With PBEsol, we obtain for Cs4AsI (R-3m) (remark: doubtful: it relaxed to a cell whose proportions differ from the given one's by over 8%) a V/N of 55.7 Å^3/atom.
Calculations on the aluminum germanide Al6Ge5 (R-3c) with HSE06 yield a calculated lowest direct bandgap of 1.166 eV.
Calculations on Au2CdSnS3Se (Cm) with HSE06 yield a V/N of 25.8 Å^3/atom.
Calculations on Nb6V (C2/m) with PBEsol yield a mean density of states in a window of roughly ±0.2 eV centred on EF of 1.544 states/eV per atom, a modulus of rigidity (Hill average) of 26.79 GPa, an isotropic Young's modulus in the Voigt–Reuss–Hill (VRH) scheme of 76.60 GPa, a ν (Hill average) of 0.430, a longitudinal wave velocity of the polycrystalline aggregate of 5.048 km/s and a S-wave velocity of the polycrystalline material of 1.771 km/s.
Calculations on ordered InP0.5Sb0.5 (R3m) with r2SCAN yield a ΔEf of -0.25 eV/atom.
With PBEsol, we obtain for Zr4SiC2S (P-6m2) a V/N of 15.4 Å^3/atom.
With HSE06, we obtain for antifluorite Mg2Si (+4.5% shear strain between [001] and [110]) a calculated lowest direct bandgap of 2.271 eV. In experiments on unstrained Mg2Si (Fm-3m), the smallest direct gap is 2.17 eV.
Calculations on NiPt intermetallic (R-3m) (+1.5% biaxial strain in the (10-10) plane) with PBEsol yield a mean density of states in a window of roughly ±0.2 eV centred on EF of 1.500 states/eV per atom, a mean Fermi velocity ⟨vF⟩ of 3.305 10⁵ m/s, a spin polarisation of the electronic states near the Fermi level of -65.98 %, a largest single-site spin moment (m_max) of 0.779 μ_B, an energy difference ΔE with respect to the unstrained lattice of 7.428 meV per atom and a direction-averaged in-plane stress σip (positive for tension) of 5.906 GPa. In the lab, unstrained Ni0.5Pt0.5 (alloy, Fm-3m) shows an ordered moment of 0.28 μB (for Ni, magnetic diffuse neutron scattering).
Calculations on TiAg3 intermetallic (P6_3/mmc) with EAM (force field) yield a Debye temperature from elastic constants of 246.7 K.
With r2SCAN, we obtain for BaMgAg2V2O8 (P-3) (+0.75% uniaxial strain along [1-100]) an energy difference ΔE with respect to the unstrained lattice of 0.249 meV per atom and a uniaxial tensile stress (negative in compression) of 0.780 GPa.
With PBEsol, we obtain for Nb2Fe intermetallic (P-3m1) (at 2.5 GPa) a mean density of states in a window of roughly ±0.2 eV centred on EF of 0.711 states/eV per atom.
With HSE06, we obtain for the thallium scandium fluoride TlScF6 (R-3) (at 5 GPa) a lowest zone-centre optic mode frequency (negative when imaginary) of 89.02 cm-1.
Calculations on ordered Sn0.6Si0.3Ge0.1 (R3m) with r2SCAN+SOC yield a V/N of 29.0 Å^3/atom.
With r2SCAN, we obtain for RbMgAs3O6 (R3) a static dielectric constant ε0 of 6.6.
Calculations on ScGeIO6 (P312) (on the lattice of ScPbIO6) with MACE-MPA-0 (machine-learned potential) yield a lowest zone-centre optic mode frequency (negative when imaginary) of -147.2 cm-1.
With MACE-MPA-0 (machine-learned potential), we obtain for the barium tin lead oxide Ba2SnPbO6 (C2/m) a ΔEf of -2.08 eV/atom.